Simulation summary

| Crystal | Symmetry | Case | Theory | Remark | Result | observed |
|---|---|---|---|---|---|---|
| TaAgZnIn | P4mm | - | HISS | - | density of states within about 0.2 eV of the Fermi energy 0.258 states/eV per atom; mean Fermi velocity ⟨vF⟩ 6.638 10⁵ m/s | - |
| Nb8TeS3 | I4mm | - | HSE06+D3(BJ) | - | formation energy from the elements -0.74 eV per atom | - |
| strontium zirconate | P2_1/m | - | DFT (PBEsol) | - | formation energy from the elements -3.25 eV per atom | SrZrO3 (orthorhombic perovskite, Pnma): formation enthalpy -1768 kJ/mol, or -3.664 eV/atom (powder, 298.15 K, emf third-law analysis combined with binary oxide data) |
| Ga3AlN4 | I-42m | -1.5% uniaxial strain along [001] | PBEsol on HSE06 bands + spin-orbit coupling | - | orientation-averaged electron mobility at room temperature 1210 cm²/(V s); electron mobility along the stress direction at room temperature 1155 cm²/(V s); electron mobility μe at room temperature averaged over directions normal to the stress axis 1238 cm²/(V s) | Al0.25Ga0.75N (alloy, amorphous): electron mobility 63.1 cm²/(V s) (film, 4.6e+10 carriers per cm³, Hall mobility, undoped, pulsed laser deposited) |
| Ti4TaV3Mn2 | Amm2 | ε_[100] = +2%, uniaxial | HSE03+SOC | - | density of states within about 0.2 eV of the Fermi energy 0.899 states/eV per atom | - |
| MgZn2O3 | Cmc2_1 | - | HISS+SOC | - | calculated bandgap 4.08 eV | MgZn2O3 (alloy, P63mc): band gap 3.99 eV (film, optical transmission) |
| ordered ScSb0.5As0.5 | R-3m | - | optB88-vdW | - | density of states within about 0.2 eV of the Fermi energy 0.181 states/eV per atom; mean Fermi velocity ⟨vF⟩ 6.216 10⁵ m/s | - |
| Pt5Al3 | Cmmm | - | r²SCAN+SOC | doubtful: it includes the strain energy of another functional's geometry | formation energy from the elements -0.92 eV per atom | Pt5Al3 (Pbam): formation enthalpy -704 kJ/mol (quoted from the de Boer and Pretorius compilations) |
| FrCsAgGaF6 | F-43m | - | DFT (PBEsol) | - | average electronic part of the relative permittivity 2.804; zero-frequency electronic refractive index (directional average) 1.675; optical anisotropy Δn (ne − no) 0.000 | - |
| Ga4BP5 | I-4 | - | DFT (PBEsol) | - | formation energy from the elements -0.35 eV per atom | - |
| ordered Mg0.5Zn0.5S | P3m1 | - | DFT (r2SCAN) | - | unit-cell edge length a 3.906 angstrom; lattice parameter c 6.378 angstrom; crystallographic density Dx 3.031 g/cc; average nearest-neighbor distance 2.363 angstrom; minimum first-shell coordination distance d_min of Zn 2.336 angstrom; distance from zinc to the furthest atom in its first coordination sphere 2.375 angstrom | - |
| ScRhZn2Cd2 | Imm2 | - | DFT (PBEsol) | doubtful: the cell and its end members may not have kept one structure | mixing energy relative to ScRhZn4 and ScRhCd4 in the F-43m structure 47.10 meV per atom | - |
| AuAlTe2 | R-3m | - | MS-PBEl | - | average volume per atom 30.0 A^3/atom | - |
| BaMn2Bi2 | I4/mmm | external pressure of 2 GPa | DFT (r2SCAN) | - | magnetization M 0.00 Bohr magnetons per atom | - |
| zincblende zinc sulfide | - | +1.6% (110) biaxial strain | DFT (PBEsol) | - | strain energy 4.459 meV per atom; half-trace of the in-plane stress tensor (compression negative) 2.299 GPa | - |
| Ca3PF3 | P2_1/m | - | DFT (PBEsol) | - | formation energy from the elements -2.82 eV per atom | - |
| GeSi7 | P-4m2 | -3% uniaxial strain along [001] | WC | - | average volume per atom 20.2 A^3/atom | - |
| Ga3AlAs3Sb | R3m | - | DFT (LDA) | doubtful: it includes the strain energy of another functional's geometry | formation energy from the elements -0.27 eV per atom | - |
| Fe3Al2Sn | P-3m1 | - | DFT (LDA) | - | density of states within about 0.2 eV of the Fermi energy 1.063 states/eV per atom; spin polarization around the Fermi energy -38.55 %; max. atomic spin moment ms 0.357 μ_B | - |
| red lead | Pbam | ε_[010] = +3%, uniaxial | hybrid DFT (HSE06) | - | calculated bandgap 1.85 eV | Pb3O4 (P42/mbc): band gap 2.1 eV (n-type) |
| NaCsTa2S4 | P-3m1 | - | PET-MAD-S 1.6 (machine-learned potential) | - | average volume per atom 20.1 A^3/atom | - |
| Rb2AuCuSe2 | C2/m | on the lattice of Cs2AuCuSe2 | r²SCAN+D3(BJ)-ATM | - | lowest optical phonon frequency at Γ (imaginary shown as negative) 24.93 cm-1; average electronic part of the relative permittivity 4.152; zero-frequency electronic refractive index (directional average) 2.038 | - |
| Fe5Co | Cmmm | - | DFT (r2SCAN) | - | formation energy from the elements -0.09 eV per atom | - |
| CaCu2GeSi | I4mm | - | DFT (PBEsol) | - | electrical resistivity at 300 K 9.0 μΩ·cm | - |